Calculated properties

When unstrained GaS (hexagonal, P63/mmc) is measured, a = 3.587, c = 15.492 Å. beta-gallium monosulfide (+1% biaxial strain in the (0001) plane) was studied in PBE+D3(BJ), where its a-axis length equals 3.642 Å and its lattice constant c equals 15.37 Å. ordered Sc0.8In0.2N (space group C2/m) was studied in GGA-PBEsol, where its a-axis length equals 10.55 Å, its lattice parameter b equals 3.197 Å, its lattice constant c equals 7.801 Å, its volumetric mass density equals 5.278 g cm⁻³, its average nearest-neighbor distance equals 2.212 Å and its β angle of the conventional unit cell equals 119.3 deg. Cd substituting for Al (next to 3 As and 1 Sb) in Al2AsSb (space group R3m) (1 in 14) was studied in DFT-LDA, where its a-axis length equals 4.139 Å, its lattice constant c equals 20.61 Å, its average nearest-neighbor distance at the 4-coordinate dopant site equals 2.646 Å and its relative change in volume per atom equals 0.731 %. Experimentally, RhPb2 (I4/mcm) has a = 6.674, c = 5.831 Å (295 K, powder X-ray diffraction). RhPb2 (space group I4/mcm) was studied in r²SCAN, where its a-axis length equals 6.730 Å, its lattice constant c equals 5.897 Å, its volumetric mass density equals 12.87 g cm⁻³, its average nearest-neighbor distance equals 2.912 Å and its shortest nearest-neighbor distance equals 2.912 Å. A hafnium-for-indium substitution in InVC2 (space group Cm) (11.1% Hf-doped, at a (11-20) biaxial strain of +1.5% (ordered structure's axes)) was studied in GGA-PBEsol, where its a-axis length equals 5.984 Å, its lattice parameter b equals 3.344 Å, its lattice constant c equals 5.863 Å, its average nearest-neighbor distance at the 4-coordinate dopant site equals 2.155 Å and its relative change in volume per atom equals -0.403 %. Within GGA-PBEsol, Sb substituting for As in MoGaAs (space group Fmm2) (under +0.8% of biaxial strain in the (110) plane, 11.1% Sb) is found to have an a-axis length of 4.663 Å, a lattice parameter b of 4.675 Å, a lattice constant c of 8.398 Å, an average nearest-neighbor distance at the 14-coordinate dopant site of 2.925 Å and a relative change in volume per atom of 0.763 %. Within GGA-PBEsol, Sn2Ge3SiN8 (space group C2/m) is found to have an a-axis length of 10.30 Å, a lattice parameter b of 5.998 Å and a lattice constant c of 5.957 Å. Within GGA-PBE, Li3PS2Se2 (space group Fmm2) is found to have an a-axis length of 8.157 Å, a lattice parameter b of 8.193 Å, a lattice constant c of 10.35 Å, a volumetric mass density of 2.631 g cm⁻³, an average nearest-neighbor distance of 2.268 Å and a shortest nearest-neighbor distance of 2.073 Å. Within GGA-PBEsol, a chlorine-for-selenium substitution (site 2 of 2) in ordered ZnS0.5Se0.5 (space group P3m1) (on 1 of 8 sublattice sites) is found to have an a-axis length of 3.900 Å, a lattice constant c of 12.78 Å, an average nearest-neighbor distance at the 4-coordinate dopant site of 2.548 Å and a relative change in volume per atom of 1.108 %. Experiment gives WCo3 (P63/mmc) a = 5.13, c = 4.13 Å (Ni3Sn type (D0_19), X-ray diffraction). D019 WCo3 (space group P63/mmc) was studied in GGA-PBEsol, where its a-axis length equals 5.046 Å and its lattice constant c equals 4.044 Å. Within GGA-PBEsol, Pb substituting for Al in InAlSb2 (space group P-4m2) (under +1% of biaxial strain in the (001) plane, 25% Pb) is found to have an a-axis length of 4.526 Å, a lattice constant c of 6.471 Å, an average nearest-neighbor distance at the 4-coordinate dopant site of 2.920 Å and a relative change in volume per atom of 3.311 %. A carbon-for-nitrogen substitution in AlIn3NSb3 (space group R3m) (at a (0001) biaxial strain of +1.2% (ordered structure's axes), site fraction 1/4) was studied in GGA-PBEsol, where its a-axis length equals 8.587 Å, its lattice constant c equals 10.32 Å, its average distance from the dopant site to its nearest neighbor equals 1.995 Å and its relative change in volume per atom equals 0.106 %.